{"compound": "TaNbV3", "space_group": "Cm", "system": "at 12 GPa", "method": "r²SCAN", "lattice constant a [Å]": 9.696, "lattice constant b [Å]": 3.063, "lattice constant c [Å]": 6.723, "density [g/cm³]": 9.839, "mean distance to the nearest neighbour [Å]": 2.565, "shortest distance from Nb to its first shell of neighbours [Å]": 2.605}
{"compound": "AgGa2AsSe2", "space_group": "I-4m2", "method": "r²SCAN", "lattice constant a [Å]": 3.985, "lattice constant c [Å]": 18.30, "density [g/cm³]": 5.488, "mean distance to the nearest neighbour [Å]": 2.478}
{"compound": "Ge3Te4", "space_group": "R-3m", "method": "r2SCAN+rVV10", "lattice constant a [Å]": 3.999, "lattice constant c [Å]": 41.44, "density [g/cm³]": 6.321, "mean distance to the nearest neighbour [Å]": 2.820}
{"compound": "VPd2Pt", "space_group": "P4/mmm", "method": "r²SCAN", "lattice constant a [Å]": 3.860, "lattice constant c [Å]": 3.924, "density [g/cm³]": 13.03, "mean distance to the nearest neighbour [Å]": 2.729, "shortest distance from V to its first shell of neighbours [Å]": 2.729, "longest distance from V to its first shell of neighbours [Å]": 2.752}
{"compound": "Ba2LaZrO6", "space_group": "C2/m", "system": "-1.6% uniaxial strain along [010]", "method": "r²SCAN", "lattice constant a [Å]": 10.70, "lattice constant b [Å]": 6.068, "lattice constant c [Å]": 6.274, "density [g/cm³]": 5.967, "mean distance to the nearest neighbour [Å]": 2.242, "shortest distance from Zr to its first shell of neighbours [Å]": 2.093}
{"compound": "V3C2N", "space_group": "Immm", "method": "r²SCAN", "lattice constant a [Å]": 2.920, "lattice constant b [Å]": 4.120, "lattice constant c [Å]": 8.790, "density [g/cm³]": 5.994, "mean distance to the nearest neighbour [Å]": 2.040, "shortest distance from C to its first shell of neighbours [Å]": 2.029}
{"compound": "Pb3SnSe4", "space_group": "R-3m", "system": "-1% biaxial strain in the (0001) plane", "method": "r²SCAN", "lattice constant a [Å]": 4.297, "lattice constant c [Å]": 42.99, "density [g/cm³]": 7.655, "mean distance to the nearest neighbour [Å]": 3.050, "shortest distance from Sn to its first shell of neighbours [Å]": 3.013, "longest distance from Sn to its first shell of neighbours [Å]": 3.013}
{"compound": "HfTeSe", "space_group": "C2/m", "system": "+1.5% isotropic strain within the (100) plane", "method": "r2SCAN+D3(BJ)", "lattice constant a [Å]": 14.47, "lattice constant b [Å]": 3.929, "lattice constant c [Å]": 6.781, "density [g/cm³]": 7.366, "mean distance to the nearest neighbour [Å]": 2.748, "shortest distance from Te to its first shell of neighbours [Å]": 2.902}
{"compound": "NiSi2P3", "space_group": "Imm2", "system": "[100] axis strained uniaxially by +2%", "method": "r²SCAN", "lattice constant a [Å]": 3.578, "lattice constant b [Å]": 11.07, "lattice constant c [Å]": 5.242, "density [g/cm³]": 3.323, "mean distance to the nearest neighbour [Å]": 2.210, "shortest distance from P to its first shell of neighbours [Å]": 2.180, "experiment": "NiSi2P3 (Imm2): a = 3.505, b = 11.071, c = 5.307 Å (X-ray diffraction, on the paper's own axes)"}
{"compound": "Ba2AlNbO6", "space_group": "Fm-3m", "system": "+1.2% uniaxial strain along [111]", "method": "r²SCAN", "lattice constant a [Å]": 7.996, "density [g/cm³]": 6.374, "mean distance to the nearest neighbour [Å]": 2.151, "shortest distance from Al to its first shell of neighbours [Å]": 1.981, "longest distance from Al to its first shell of neighbours [Å]": 1.981, "mean transverse strain [%]": -0.222}
{"compound": "Pt5S3Se5Te2", "space_group": "P3m1", "system": "-2% biaxial strain in the (0001) plane", "method": "r2SCAN+D3(BJ)", "lattice constant a [Å]": 3.656, "lattice constant c [Å]": 27.34, "density [g/cm³]": 9.030, "mean distance to the nearest neighbour [Å]": 2.488, "shortest distance from Pt to its first shell of neighbours [Å]": 2.423, "longest distance from Pt to its first shell of neighbours [Å]": 2.619}
{"compound": "CaY2AlO", "space_group": "P4/mmm", "method": "r²SCAN", "lattice constant a [Å]": 4.750, "lattice constant c [Å]": 4.712, "density [g/cm³]": 4.074, "mean distance to the nearest neighbour [Å]": 2.562}
{"compound": "Sn4SSe3", "space_group": "Pmmm", "method": "PBEsol", "lattice constant a [Å]": 4.169, "lattice constant b [Å]": 5.903, "lattice constant c [Å]": 8.338, "density [g/cm³]": 6.019, "mean distance to the nearest neighbour [Å]": 2.929}
{"compound": "TiAu3", "space_group": "I4/mmm", "method": "r²SCAN", "lattice constant a [Å]": 4.239, "lattice constant c [Å]": 7.551, "density [g/cm³]": 15.63, "mean distance to the nearest neighbour [Å]": 2.839}
{"compound": "antiperovskite Sc3InN", "space_group": "Pm-3m", "system": "[111] axis strained uniaxially by -3%", "method": "r²SCAN", "lattice constant a [Å]": 4.428, "density [g/cm³]": 5.048, "mean distance to the nearest neighbour [Å]": 2.390, "shortest distance from Sc to its first shell of neighbours [Å]": 2.214, "longest distance from Sc to its first shell of neighbours [Å]": 2.214, "mean transverse strain [%]": 0.579, "experiment": "unstrained Sc3InN (Pm-3m): a = 4.45 Å (powder)"}
{"compound": "Li3PTeSe3", "space_group": "Cm", "system": "+1.5% isotropic strain within the (100) plane", "method": "r²SCAN", "lattice constant a [Å]": 8.620, "lattice constant b [Å]": 8.731, "lattice constant c [Å]": 6.833, "density [g/cm³]": 3.447, "mean distance to the nearest neighbour [Å]": 2.381, "shortest distance from Te to its first shell of neighbours [Å]": 2.462}